Q: What does r²SCAN+rVV10 give for tetragonal BeCdSn₂As₄ in I4̄ (remark: without LO-TO splitting)?
A: The maximum zone-center phonon frequency (no LO-TO splitting) is 484 cm^-1.

Q: What does r2SCAN give for hexagonal Li₈GeO₆ in P6₃cm (remark: without LO-TO splitting)?
A: The maximum zone-center phonon frequency (no LO-TO splitting) is 783 cm^-1.

Task: estimate the r2SCAN result for tetragonal CaTiO₃ in P4mm (remark: has imaginary modes; without LO-TO splitting).
Answer: maximum zone-center phonon frequency (no LO-TO splitting) 662 cm^-1

Task: estimate the r²SCAN+U result for La4NiO8 in Cmmm (remark: has imaginary modes; without LO-TO splitting).
Answer: maximum zone-center phonon frequency (no LO-TO splitting) 674 cm^-1

Q: What does r2SCAN give for tetragonal Cu₂InBSe₄ in I4̄ (remark: without LO-TO splitting)?
A: The maximum zone-center phonon frequency (no LO-TO splitting) is 519 cm^-1.

Q: What does r²SCAN+U give for Sr2YNi2AlO7 in Ima2 (remark: without LO-TO splitting)?
A: The maximum zone-center phonon frequency (no LO-TO splitting) is 833 cm^-1.

Q: What does r²SCAN+rVV10 give for hexagonal KZnSb in P6̄m2 (remark: without LO-TO splitting)?
A: The maximum zone-center phonon frequency (no LO-TO splitting) is 215 cm^-1.

Q: What does r²SCAN+U give for MgZnNiTi3O9 in P3 (remark: without LO-TO splitting)?
A: The maximum zone-center phonon frequency (no LO-TO splitting) is 770 cm^-1.

Q: What does r2SCAN give for monoclinic SrGe₃S₄ in Pm (remark: without LO-TO splitting)?
A: The maximum zone-center phonon frequency (no LO-TO splitting) is 356 cm^-1.

Task: estimate the r²SCAN+rVV10 result for Ba3Se2S in C2/c (remark: without LO-TO splitting).
Answer: maximum zone-center phonon frequency (no LO-TO splitting) 189 cm^-1

Task: estimate the r2SCAN result for GaAlS3 in Cc (remark: without LO-TO splitting).
Answer: maximum zone-center phonon frequency (no LO-TO splitting) 502 cm^-1

Q: What does r2SCAN give for triclinic Ca₃(BO₃)₂ in P1̄ (remark: has imaginary modes; without LO-TO splitting)?
A: The maximum zone-center phonon frequency (no LO-TO splitting) is 1303 cm^-1.

Task: estimate the r2SCAN result for 12R-Cs₂NaAlF₆ (remark: without LO-TO splitting).
Answer: maximum zone-center phonon frequency (no LO-TO splitting) 624 cm^-1

Q: What does PBEsol+U give for tetragonal BaMnAsF in P4/nmm (remark: without LO-TO splitting)?
A: The maximum zone-center phonon frequency (no LO-TO splitting) is 268 cm^-1.

Q: What does r2SCAN give for half-Heusler TiNiSn (remark: without LO-TO splitting)?
A: The maximum zone-center phonon frequency (no LO-TO splitting) is 252 cm^-1.
In experiments on TiNiSn (F-43m), the highest zone-centre phonon is 255 cm⁻¹ (Raman spectroscopy).

Task: estimate the r2SCAN result for Cs2LiAl3F12 in R-3m (remark: without LO-TO splitting).
Answer: maximum zone-center phonon frequency (no LO-TO splitting) 702 cm^-1